Computed values

orthorhombic TaNbV in Imma, orthorhombic, -0.75% biaxial strain in the (001) plane / GGA-PBE / unit-cell edge length a: 5.158 Å / b lattice parameter: 5.266 Å / c: 7.418 Å / volumetric mass density: 10.71 g cm⁻³ / nearest-neighbor distance averaged over all atoms: 2.743 Å / shortest center-to-vertex distance in the V coordination polyhedron: 2.579 Å
orthorhombic Ba2TiSnO6 in Pmm2, orthorhombic, +1% uniaxial strain along [001] / GGA-PBE / cell volume per atom: 14.1 Å³/atom
rock-salt LiCl in Fm-3m, at 4.5 GPa / LDA / cell volume per atom: 14.0 Å³/atom [experimental value: LiCl (Fm-3m) at ambient pressure: volume 17.00 Å³/atom (diffraction)]
Mg2Cd3Zn3O8 in P3m1, +1.2% uniaxial strain along [0001] / MACE-MPA-0 (machine-learned potential) / E_strain: 0.709 meV atom⁻¹ / stress along the uniaxial loading direction (positive for tension): 1.380 GPa
CdSeO4 in Cmcm, +2.25% uniaxial strain along [100] / GGA-PBE / unit-cell edge length a: 5.821 Å / b lattice parameter: 8.617 Å / c: 7.292 Å / volumetric mass density: 4.637 g cm⁻³ / nearest-neighbor distance averaged over all atoms: 1.766 Å / shortest center-to-vertex distance in the Cd coordination polyhedron: 2.247 Å
trigonal AgAl in P-3m1, trigonal / rev-vdW-DF2 / density of states within about 0.2 eV of the Fermi energy: 0.315 states/eV per atom
Pb2SnS4 in Ama2 / AM05 / cell volume per atom: 26.1 Å³/atom
orthorhombic Zn2CdO3 in Cmc2_1, orthorhombic / GGA-PBE / calculated bandgap: 0.28 eV
monoclinic FeTi2S2Se2 in C2/m, monoclinic, at 20 GPa / PET-OMat-S (machine-learned potential) / cell volume per atom: 14.2 Å³/atom
monoclinic Si3Ge3N8 in Pm, monoclinic, -0.75% biaxial strain in the (001) plane / PBEsol+D3(BJ) (remark: doubtful: it includes the strain energy of another functional's geometry) / E_strain: 1.895 meV atom⁻¹
Ti4SSe5Te2 in Pm / r2SCAN+rVV10 / density of states within about 0.4 eV of the Fermi energy: 0.466 states/eV per atom
KFeHf2O6 in Pmmm / GGA-PBEsol / ΔH_f: -2.61 eV per atom
rhombohedral InScZnO4 in R3m, rhombohedral, +3% uniaxial strain along [1-100] / HSE / calculated lowest direct band-gap energy E_dir: 3.407 eV
W2GeSiO8 in I-4 / r2SCAN+rVV10 / calculated bandgap: 0.00 eV
TiSnS2Se2, two-dimensional structure / LDA / density of states within about 0.2 eV of the Fermi energy: 0.204 states/eV per atom
orthorhombic sodium tellurate(IV) in Pma2, orthorhombic / RPBE / calculated lowest direct band-gap energy E_dir: 3.241 eV
orthorhombic AuInH4 in Cmmm, orthorhombic / MS2 / density of states within about 0.2 eV of the Fermi energy: 0.070 states/eV per atom
rhombohedral CdHgSTe in R3m, rhombohedral, at 0.5 GPa / GGA-PBEsol (remark: without LO-TO splitting) / ω_max(Γ): 260 cm-1
hexagonal LaHg2 in P6/mmm, hexagonal, -3% biaxial strain in the (0001) plane / PET-OMat-S (machine-learned potential) (remark: without LO-TO splitting) / ω_max(Γ): 126 cm-1
orthorhombic Ru3Ir in Pmm2, orthorhombic, +1.5% biaxial strain in the (010) plane, other dimensions held / LAK / density of states within about 0.2 eV of the Fermi energy: 0.813 states/eV per atom / ⟨v_F⟩: 5.815 10⁵ m/s
tetragonal Ir2GeSi2 in I4/mmm, tetragonal, +1.5% biaxial strain in the (001) plane / PET-OMat-S (machine-learned potential) / cell volume per atom: 16.5 Å³/atom
cubic K2Zn3Te4 in P-43m, cubic, at 1 GPa / GGA-PBEsol / calculated lowest direct band-gap energy E_dir: 0.800 eV
stannous selenide, two-dimensional structure, +3% biaxial strain in its plane / GGA-PBEsol (remark: doubtful: the k-points may have missed a band edge, or a crossing of bands) / calculated bandgap: 0.97 eV
thortveitite-type Cd2As2O7 in C2/m / GGA-PBEsol / calculated bandgap: 1.37 eV
HfTiS2Se2, sheet, +0.8% uniaxial strain along a shortest lattice vector / PBEsol+SOC / density of states within about 0.2 eV of the Fermi energy: 0.099 states/eV per atom
SiSn in P3m1, -2% biaxial strain in the (11-20) plane / MACE-MPA-0 (machine-learned potential) / cell volume per atom: 26.8 Å³/atom
Cs3Cl2Br in P-6m2 / PET-MAD-S 1.6 (machine-learned potential) / Hill-averaged shear modulus G_H: 5.58 GPa / Young's modulus E in the Hill approximation: 14.73 GPa / elastic tensor component C11: 17.44 GPa / elastic tensor component C12: 10.94 GPa / elastic tensor component C13: 10.14 GPa / elastic tensor component C33: 27.26 GPa
wurtzite aluminium antimonide / GGA-PBE / cell volume per atom: 30.1 Å³/atom [experimental value: AlSb (F-43m): volume 28.86 Å³/atom (diffraction)]
orthorhombic Ba2ZnGeO5 in Pmm2, orthorhombic / r²SCAN / volumetric mass density: 5.828 g cm⁻³ / nearest-neighbor distance averaged over all atoms: 2.036 Å / unit-cell edge length a: 3.739 Å / b lattice parameter: 8.922 Å / c: 4.208 Å / average nearest-neighbor distance at the 4-coordinate Zn site: 1.987 Å
hexagonal TiSnS4 in P-6m2, hexagonal / rVV10 / cell volume per atom: 21.3 Å³/atom
Sr3V2O8 in R-3m, -1.2% uniaxial strain along [0001] / r²SCAN / frequency of the lowest Γ-point optical mode (negative values denote imaginary frequencies): -70.60 cm-1 / mean clamped-ion dielectric constant: 3.592 / isotropically averaged refractive index n(λ → ∞): 1.895 / birefringence (n_e − n_o): 0.013
RbNaBi2O4 in C2 / GGA-PBE / ΔH_f: -1.34 eV per atom